## CaZnGeSe₄ [I4̄, tetragonal]
PBEsol results
E_form: -0.79 eV atom⁻¹

## TiPt2Al [Fm-3m]
optB88-vdW results
E_form: -0.94 eV atom⁻¹

## NbPt₂ [Immm, orthorhombic]
r2SCAN+SOC results
E_form: -0.75 eV atom⁻¹

## MgCd₄Se₅ [R3m, rhombohedral]
r²SCAN results
E_form: -0.90 eV atom⁻¹

## AlTiPt₆ [P4/mmm, tetragonal]
SevenNet-0 (machine-learned potential) results
E_form: -0.80 eV atom⁻¹

## InAl₄P₅ [I4̄, tetragonal]
SevenNet-l3i5 (machine-learned potential) results
E_form: -0.56 eV atom⁻¹

## Rb₂MgCdF₆ [Fm3̄m, cubic]
vdW-DF-C09 results
E_form: -3.12 eV atom⁻¹

## N₂H₈AtCl [F4̄3m, cubic]
PBEsol results
E_form: -0.57 eV atom⁻¹

## Zr₃VN₂ [Amm2, orthorhombic]
PET-MAD-S 1.6 (machine-learned potential) results
E_form: -1.25 eV atom⁻¹

## CuGa₂AsTe₂ [I4̄m2, tetragonal]
PET-MAD-S 1.6 (machine-learned potential) results
E_form: -0.38 eV atom⁻¹

## BaLu₂O₄ [Cmcm, orthorhombic]
HSE06 results
E_form: -3.35 eV atom⁻¹

## YAsO₃ [R3m, rhombohedral]
RPA@r2SCAN results
E_form: -2.64 eV atom⁻¹

## CaNb₂O₆ [C2/m, monoclinic]
r²SCAN results
E_form: -3.11 eV atom⁻¹
experiment: CaNb2O6 (Pbcn): formation enthalpy -2664 kJ/mol (powder, 298.15 K)

## wurtzite GaSb [P6₃mc, hexagonal]
PET-OMAD-S (machine-learned potential) results
E_form: -0.12 eV atom⁻¹
experiment: GaSb (zincblende, F-43m): formation enthalpy -44 kJ/mol (298 K)

## HfSn2GeO8 [Immm]
LDA results
remark: doubtful: it includes the strain energy of another functional's geometry
E_form: -2.43 eV atom⁻¹

## Y₂Rh₂Sb [Immm, orthorhombic]
r2SCAN+SOC results
E_form: -0.99 eV atom⁻¹

## Sr₃OSe₂ [P3̄m1, trigonal]
mBEEF results
E_form: -2.37 eV atom⁻¹

## Hf₂Mo₂C₃ [I4/mmm, tetragonal]
SevenNet-0 (machine-learned potential) results
E_form: -0.52 eV atom⁻¹

## Mg5TiSn2 [C222]
SOGGA results
E_form: -0.13 eV atom⁻¹

## RbGaPH [P3m1, trigonal]
LDA results
E_form: -0.48 eV atom⁻¹

## Sr₂NiO₃ [Immm, orthorhombic]
r²SCAN results
E_form: -2.40 eV atom⁻¹

## PbCdSn₂Te₃Se [Pmmm, orthorhombic]
LDA results
E_form: -0.30 eV atom⁻¹

## SrCaCd₄Se₆ [C2, monoclinic]
PBEsol results
E_form: -0.98 eV atom⁻¹

## TaCo2P2 [P-3m1]
r²SCAN results
E_form: -0.65 eV atom⁻¹

## HgZn₃SeTe₂S [Pm, monoclinic]
LDA results
E_form: -0.48 eV atom⁻¹

## Zr8HfTiGa2 [I4/mmm]
r2SCAN+rVV10+SOC results
remark: doubtful: it includes the strain energy of another functional's geometry
E_form: -0.16 eV atom⁻¹

## Tl₄IrO₄ [C2/m, monoclinic]
vdW-DF-C09 results
remark: doubtful: it includes the strain energy of another functional's geometry
E_form: -0.68 eV atom⁻¹

## LaPtI [P3̄m1, trigonal]
rVV10 results
E_form: -1.49 eV atom⁻¹

## HfTaS₃Se [P3m1, trigonal]
r2SCAN-L results
remark: doubtful: it includes the strain energy of another functional's geometry
E_form: -1.35 eV atom⁻¹

## V₅Pt [Cmmm, orthorhombic]
LDA results
remark: doubtful: it includes the strain energy of another functional's geometry
E_form: -0.27 eV atom⁻¹

## LuGa2AlO6 [R-3]
LDA results
E_form: -2.85 eV atom⁻¹

## Ba₂Y₂O₅ [Ima2, orthorhombic]
MACE-MPA-0 (machine-learned potential) results
E_form: -3.20 eV atom⁻¹